Mn2NBr [R-3m] was studied in DFT-PBEsol (remark: not the ground state), where its magnetic moment per atom equals 1.35 μB per atom. WPt2Si3 [Pmc21] was studied in PET-OMat-S (machine-learned potential) (remark: without LO-TO splitting), where its maximum zone-center phonon frequency (no LO-TO splitting) equals 410 cm-1. GeSiO4 [P321] (P321 ordering, 62% unlike pairs) was studied in DFT (r2SCAN), where its ρ_calc equals 2.742 g/cm3, its ⟨dNN⟩ equals 1.645 angstrom, its lattice parameter a equals 5.092 angstrom and its unit-cell parameter c equals 17.77 angstrom. HfTi3O8 [C222] (+2.4% strain along the [010] axis, no transverse cell relaxation) was studied in GFN1-xTB (tight binding), where its E(ε) − E(0) equals 2.031 meV/atom and its σ_uniaxial (tensile > 0) equals 2.531 GPa. HfTiW2N4O4 [Cm] (cell parameters taken from HfZrW2N4O4) was studied in PW91, where its computed minimum direct energy gap equals 1.448 eV. Within DFT-PBEsol, rock-salt niobium carbide [Fm-3m] (at 3 gigapascals) is found to have a D(E) averaged from about 0.2 eV below to about 0.2 eV above EF of 0.356 states/eV per atom and an average band velocity magnitude at EF of 8.268 10⁵ m/s. Within DFT-PBE, MnFeAlAs [P21] is found to have a magnetic moment per atom of 0.77 μB per atom. Within DFT-PBEsol, KLi6BiO6 [R-3m] is found to have a computed minimum direct energy gap of 1.518 eV. Within DFT-PBEsol, Ga3V3N8 [P-6] (-1% biaxial strain parallel to (0001)) is found to have an E(ε) − E(0) of 2.333 meV/atom and an average in-plane normal stress (+ tensile, − compressive) of -2.724 GPa. Experiment gives unstrained TiO2 (anatase, I41/amd) an electron mass of 1 m_e (single crystal). Within PBEsol+U, titanium dioxide (TiO2) [Pnma] (+0.75% shear, axes [100] and [010]) (remark: doubtful: the result may have an error that comes from the set-up or the analysis) is found to have an electron effective mass of 2.41 m0. AuAg3Sn4 [C2/m] was studied in DFT-PBE, where its mean atomic volume equals 24.2 Å^3/atom. Within MACE-MPA-0 (machine-learned potential), Cs2TaNbO6 [P4/mmm] is found to have a shear modulus (VRH average) of 106.1 GPa, a Hill-averaged Young's modulus of 262.5 GPa, a stiffness matrix element C11 of 309.4 GPa, a stiffness matrix element C12 of 94.59 GPa, a stiffness matrix element C13 of 94.60 GPa and a stiffness matrix element C33 of 309.9 GPa. Within DFT (r2SCAN), Be2Zn3S4Se [R3m] (+2.4% uniaxial strain along [11-20], other dimensions held) (remark: doubtful) is found to have an electron effective mass of 0.24 m0. WAs2 [C2/m] (-1.5% uniaxial strain along [100]) was studied in DFT-PBE, where its D(E) averaged from about 0.2 eV below to about 0.2 eV above EF equals 0.389 states/eV per atom, its E(ε) − E(0) equals 3.304 meV/atom and its σ_uniaxial (tensile > 0) equals -4.219 GPa. MnNiF4 [Cmmm] was studied in DFT-PBEsol, where its mean atomic volume equals 11.8 Å^3/atom. In experiments on unstrained Bi3Se4 (R-3m), the volume is 29.67 Å³/atom (diffraction). Bi3Se4 [R-3m] (+1.6% uniaxial strain along [1-100]) was studied in r²SCAN+rVV10, where its mean atomic volume equals 29.1 Å^3/atom. In2Ga [P-62m] was studied in rev-vdW-DF2 (remark: doubtful), where its D(E) averaged from about 0.2 eV below to about 0.2 eV above EF equals 0.431 states/eV per atom. In the lab, unstrained CdTe (F-43m) shows a band gap of 1.5 eV (bulk). zinc-blende cadmium telluride [F-43m] (uniaxial strain ε = -1.5% along [111]) was studied in HSE06@PBE, where its computed minimum direct energy gap equals 1.216 eV. Within PET-MAD-S 1.6 (machine-learned potential), InY3Al2N6 [Cm] is found to have a shear modulus (VRH average) of 58.27 GPa, a Hill-averaged Young's modulus of 150.6 GPa, a Poisson's ratio νH in the Hill approximation of 0.293, a polycrystalline P-wave velocity of 6.354 km s⁻¹, a transverse wave speed cT in a polycrystalline solid of 3.440 km s⁻¹ and a Debye characteristic temperature from elastic data of 467.6 K. AuAlBr4 [Cmmm] was studied in PET-OMAD-S+D3(BJ) (machine-learned potential), where its mean atomic volume equals 25.5 Å^3/atom. TaWRh6 [P4/mmm] was studied in DFT (r2SCAN), where its ⟨dNN⟩ equals 2.705 angstrom, its lattice parameter a equals 3.853 angstrom, its unit-cell parameter c equals 7.716 angstrom and its average Rh-site bond length (12 nearest neighbors) equals 2.726 angstrom. GeSnO3 [Amm2] (at 7.5 gigapascals) was studied in GW (G0W0@LDA), where its computed minimum direct energy gap equals 4.593 eV. Within DFT-PBEsol, ZrMoN2 [P-6m2] (-2% biaxial strain parallel to (10-10)) is found to have a D(E) averaged from about 0.2 eV below to about 0.2 eV above EF of 0.561 states/eV per atom, an E(ε) − E(0) of 14.63 meV/atom and an average in-plane normal stress (+ tensile, − compressive) of -10.96 GPa. Within DFT (r2SCAN), a two-dimensional crystal of HfTiS2Se2 (+1.6% in-plane biaxial strain) is found to have an E(ε) − E(0) of 5.642 meV/atom and an average in-plane stress (tensile positive) of 1.452 N/m. Within DFT-PBE, Li2PbGeS4 [C2/m] is found to have an average Li-site bond length (6 nearest neighbors) of 2.696 angstrom. Ca2LaTaO6 [Pmm2] (at 2 gigapascals) was studied in DFT-PBEsol, where its mean atomic volume equals 16.2 Å^3/atom. Within CHGNet 0.3.0 (machine-learned potential), WCo3PtNi3 [P-4m2] (uniaxial strain ε = -2% along [110]) is found to have an E(ε) − E(0) of 2.598 meV/atom and a σ_uniaxial (tensile > 0) of -3.604 GPa. Within vdW-DF-C09, PdNiTe4 [P2/m] (+3% biaxial strain parallel to (001)) is found to have a mean atomic volume of 24.3 Å^3/atom. As measured, Mg (P63/mmc) has a bulk modulus of 35.6 GPa (polycrystal). Within DFT-PBE, face-centered cubic magnesium is found to have a B0 of 36 GPa. Within MACE-MPA-0 (machine-learned potential), Ni4AgAuSn2 [P4/mmm] (+1.5% biaxial strain parallel to (001)) is found to have a mean atomic volume of 14.8 Å^3/atom. Within rev-vdW-DF2, PbZnSSe [Amm2] is found to have a formation energy of -0.38 eV atom⁻¹. Within DFT (r2SCAN), Sn2Ge3SiN8 [Cm] is found to have a hole effective mass (harmonic mean over directions) of 0.849 m0.